crystal, symmetry, system, functional, remark, E_f [eV per atom], experiment
CuSbPCl, "P3m1, No. 156", -, PBE+D3(BJ), -, -0.17, -
Sc4Al3GaO12, R3, -, PBEsol, -, -3.17, -
Ag₂PdH₄, "I4/mmm, No. 139", -, PBEsol, -, 0.11, -
Cu2TlSe2, I4/mmm, -, PET-OMAD-S (machine-learned potential), -, -0.24, "formation enthalpy -118.6 kJ/mol (298 K, EMF of cells with a Cu+ solid electrolyte)"
SnGeSb₂SeTe₄, "Cm, No. 8", -, PBEsol, -, -0.12, -
lanthanum tantalate (LaTaO₄), "P2/c, No. 13", -, PBEsol, -, -3.34, -
AgCuPdSn, "Pmn2₁, No. 31", -, PBE, doubtful: it includes the strain energy of another functional's geometry, -0.15, -
orthorhombic cesium aluminum hydride, -, -, PBE, -, -0.23, CsAlH4 (phase not stated): formation enthalpy -165 kJ/mol (298 K)
Co₂Ta₅NbS₁₂, "P321, No. 150", -, PBE, doubtful: it includes the strain energy of another functional's geometry, -1.00, -
Ce₂SiGe, "Pmn2₁, No. 31", -, MACE-MPA-0 (machine-learned potential), -, -0.67, -
Zn₃CdSe₄, "P-43m, No. 215", -, PBE, -, -0.67, -
BiSbTe₃, "C2/m, No. 12", "two-dimensional (2D) nanosheet, layer count 1", PBE+D3, doubtful: it includes the strain energy of another functional's geometry, -0.11, -
Bi₂SbAsSeTe₅, "Pm, No. 6", -, PBEsol+D3(BJ), doubtful: it includes the strain energy of another functional's geometry, -0.13, -
Fe₂SnSi, "P-6m2, No. 187", -, PET-OMat-S (machine-learned potential), -, -0.11, -
HgPBr, "Cm, No. 8", -, PET-OMat-S (machine-learned potential), doubtful: it includes the strain energy of another functional's geometry, -0.06, -
BaGa4Se7, Pc, -, PBE+D4, doubtful: it includes the strain energy of another functional's geometry, -0.86, -